Benchmark for Pt(NH3)2Cl2 (P4/mnc)

Volume. Experiment gives 11.83 Å³/atom (293 K, diffraction). Calculations give 11.51 Å³/atom with r²SCAN+rVV10.